Calculated properties

At the r2SCAN+SOC level, Rh3In4 (space group R-3m) shows a mean atomic volume of 18.3 Å3/atom.
According to PET-OMat-S (machine-learned potential), CoPd2Ni (space group R3m, no. 160) has a mean atomic volume of 13.3 Å3/atom.
At the DFT-PBEsol level, La4AlInO (space group I4mm, no. 107) shows a mean atomic volume of 28.1 Å3/atom.
According to DFT-HSE06, Pb2Ti3O8 (space group C2/m, no. 12) has a mean atomic volume of 14.2 Å3/atom.
At the DFT-r2SCAN level, Ga4Al2PSb2As3 (space group P1, no. 1) shows a mean atomic volume of 24.3 Å3/atom.
According to DFT-PBEsol, TaCrB4 (space group P6/mmm, no. 191) has a mean atomic volume of 8.3 Å3/atom.
According to PET-OMAD-S (machine-learned potential), Pd2Au6Al (space group C2/m, no. 12) has a mean atomic volume of 16.1 Å3/atom.
Experimentally, Rb4OBr2 (I4/mmm) has a volume of 36.52 Å³/atom (diffraction). At the DFT-HSE06 level, Rb4OBr2 (space group I4/mmm, no. 139) shows a mean atomic volume of 37.2 Å3/atom.